When Ge₂Y₂Te₅ in No. 164 ((0001)-plane biaxial strain: +1.5%, cell clamped out of plane) is calculated with rVV10, the elastic strain energy is 3.770 meV atom⁻¹ and the ⟨σ∥⟩ (tension positive) is 1.212 GPa.
We ran DFT-r2SCAN on WVO₄ in No. 119 (5 GPa) and found that its density of electronic states g(E) within roughly 0.2 eV on either side of the Fermi level is 0.314 states/eV per atom.
When Li₄TeSeO₈ in No. 38 ((001) biaxial strain, ε = +1.5%) is calculated with SCAN, the conduction-band effective mass is 0.73 m0.
We ran DFT-PBE on Hg-1223 (HgBa₂Ca₂Cu₃O₈) ((001)-plane biaxial strain: +1%, cell clamped out of plane) (remark: doubtful: the average over energy may be far from the value at the Fermi level itself, and can even change the other way) and found that its density of electronic states g(E) within roughly 0.4 eV on either side of the Fermi level is 0.160 states/eV per atom.
When lead sulfate in No. 31 is calculated with DFT-PBEsol, the atomic volume is 14.9 Å3/atom.
When B2 MgSc in Pm-3m is calculated with MS2, the density of electronic states g(E) within roughly 0.2 eV on either side of the Fermi level is 1.050 states/eV per atom and the mean Fermi speed is 3.704 10⁵ m/s.
We ran PET-MAD-S 1.6 (machine-learned potential) on B-Ta2O5 in C2/c (+1.5% biaxial strain in the (010) plane) and found that its atomic volume is 12.2 Å3/atom. In experiments on unstrained Ta2O5 (Pmmm), the volume is 12.73 Å³/atom (diffraction).
We ran DFT (LDA) on PrFe2GaBi in I4mm and found that its atomic volume is 18.5 Å3/atom.